Computed values

We ran revM06 on Ba2BiNbO6 (C2/m) (-0.8% uniaxial strain along [001]) and found that its calculated minimum direct band gap is 5.014 eV. When Ba2BiNbO6 (double perovskite, R-3) is measured, the smallest direct gap is 3.24 eV (film, UV-vis transmission and reflection). When Be4CdTe5 (I-4m2, #119) (uniaxially strained by +1.6% along [001], zero transverse strain) is calculated with M11-L, the calculated minimum direct band gap is 2.591 eV. We ran rev-vdW-DF2 on NbVO5 (Pmn2_1, #31) (+2.4% (001) biaxial strain, out-of-plane dimension fixed) and found that its calculated minimum direct band gap is 2.033 eV. When YCd2SbO6 (R3, #146) ([0001], [11-20] shear strain component = +2.25%) is calculated with HSE06 hybrid DFT, the calculated minimum direct band gap is 3.526 eV, the strain energy is 1.571 meV/atom and the τ_shear is 1.708 GPa.